{"compound": "CuInSn2S4", "space_group": "P21/c, no. 14", "system": "non-spin-polarized", "method": "r²SCAN+rVV10", "bulk modulus [GPa]": 44}
{"compound": "TiFe4Co4ZnGa2", "space_group": "I-4m2, no. 119", "method": "DFT (r2SCAN)", "bulk modulus [GPa]": 135}
{"compound": "MgWO4", "space_group": "P-1", "method": "DFT (r2SCAN)", "bulk modulus [GPa]": 19, "expt.": "MgWO4 (wolframite, P2/c): bulk modulus 160 GPa (powder, high-pressure x-ray diffraction)"}
{"compound": "Pd3P2Se6S2", "space_group": "P-3m1, no. 164", "method": "r²SCAN+rVV10", "bulk modulus [GPa]": 18}
{"compound": "ZrTi2O", "space_group": "Cmmm, no. 65", "method": "r²SCAN+rVV10", "bulk modulus [GPa]": 155}
{"compound": "TiRe2Al", "space_group": "Fm-3m", "method": "DFT-PBEsol", "bulk modulus [GPa]": 239}
{"compound": "MgTi3Ta2Mo2C8", "space_group": "R-3m, no. 166", "method": "DFT (r2SCAN)", "bulk modulus [GPa]": 272}
{"compound": "LuBiS3", "space_group": "Pnma, no. 62", "method": "DFT (r2SCAN)", "bulk modulus [GPa]": 64}
{"compound": "BaCdSiO4", "space_group": "Ama2, no. 40", "method": "DFT (r2SCAN)", "bulk modulus [GPa]": 67}
{"compound": "TaGe2P4", "space_group": "R3m, no. 160", "method": "r²SCAN+D4", "bulk modulus [GPa]": 50}
{"compound": "TlGaAl2As4", "space_group": "I-42m, no. 121", "method": "r²SCAN+rVV10", "bulk modulus [GPa]": 69}
{"compound": "YAcO3", "space_group": "Pnma", "method": "DFT (r2SCAN)", "bulk modulus [GPa]": 140}